Computed values

LaIr3 (R-3m), +3% uniaxial strain along [1-100] by r²SCAN (remark: doubtful: the cells may differ in a second way, such as a distortion that only some of them made, so their differences needn't come from the stated change) => DOS within ~0.4 eV of E_F 0.826 states/eV per atom, strain energy E_s 6.389 meV atom⁻¹, applied uniaxial stress (σ > 0 for tension) 4.813 GPa
Al2Co2La5Sn (Cmcm) by PBE => average volume per atom 26.3 Å^3/atom
PtSe8SnZr2, 2D form by HSE06 => E_vac − E_VBM 6.12 eV
hexagonal close-packed elemental tin by PBE => DOS within ~0.2 eV of E_F 0.538 states/eV per atom
NbReS2Se2 (P-6m2), (0001) in-plane biaxial strain of +1.5% by PBE+D3(BJ) => average volume per atom 19.7 Å^3/atom
BaHf2O6Sr (Pmm2), (100) in-plane biaxial strain of +1% by r²SCAN (remark: doubtful) => average electron effective mass 0.50 m0
MoS2Te2W (P-6m2) by MACE-MPA-0+D3(BJ) (machine-learned potential) => formation energy from the elements -0.53 eV/atom
CuMn2Ni (R3m) by LDA (remark: doubtful: it includes the strain energy of another functional's geometry) => formation energy from the elements 0.05 eV/atom
GaN2OP (Cm), (001) in-plane biaxial strain of +1.5% by PBEsol => theoretical bandgap energy 3.26 eV
AlCNbTi (P-6m2), uniaxial strain ε = +3% along [0001] by PBE => DOS within ~0.2 eV of E_F 0.340 states/eV per atom
MgNi2Sn (Fm-3m) by PBEsol => average volume per atom 14.1 Å^3/atom; vs lab value: volume 14.17 Å³/atom (diffraction)
witherite (barium carbonate) by PBE => average electron effective mass 0.95 m0
Fe5Ni2 (C2/m) by LDA => net spin moment 2.07 Bohr magnetons per atom
Al4Ba (I4/mmm), +4.5% (001) biaxial strain, out-of-plane dimension fixed by PBE+D3 (remark: without LO-TO splitting) => highest phonon wavenumber at q = 0 (without LO–TO splitting) 282 cm⁻¹
Sb2Zn (Pa-3) by PBE (remark: without LO-TO splitting) => highest phonon wavenumber at q = 0 (without LO–TO splitting) 162 cm⁻¹
GePb4Sn3 (P2) by PBEsol => average volume per atom 36.3 Å^3/atom